Compound; Space group; System; Theory; Calculated band gap [eV]; observed
monoclinic ZrO2; P21/c; (001) surface, 5.2 Å film; HSE06@PBE; 5.87; bulk ZrO2 (P21/c): band gap = 5.5 eV
hexagonal AgBaAs(11-20) surface; P63/mmc, No. 194; film thickness 11.4 Å; SCAN; 0.19; -
trigonal GaAl2P2As(11-20) surface; P3m1, No. 156; film thickness 3.9 Å; PBE+D3(BJ); 2.09; -
Sc2Al; -; (11-20) film, about 7 Å thick; DFT-PBE; 0.00; -
trigonal WNbCN(11-20) surface; P3m1, No. 156; film thickness 7.3 Å; DFT (r2SCAN); 0.00; -
orthorhombic WTaS4; Pmma, No. 51; -; PBE+rVV10L; 0.00; -
CaZn2Sb2; P-3m1; (10-11) surface, 3.5 Å film; DFT (r2SCAN); 1.02; bulk CaZn2Sb2 (P-3m1): band gap = 0.26 eV (polycrystal, thermal gap from the Seebeck maximum)
ZrRuP; Pnma; -; r2SCAN+rVV10; 0.00; band gap = 0 eV (a metal, no gap)
rhombohedral ordered In0.2Ga0.6Al0.2P; R3m, No. 160; -; DFT (r2SCAN); 1.61; -
tetragonal BSbO4(110) surface; I41/amd, No. 141; film thickness 4.4 Å; DFT-PBEsol; 1.53; -
alpha-quartz GeO2; -; -; HSE06@PBE; 5.46; band gap = 6.6 eV (hexagonal, quartz type)
3C-SiC; F-43m, No. 216; -; GW (G₀W₀@PBE); 2.21; band gap = 2.2 eV (3C, 298 K)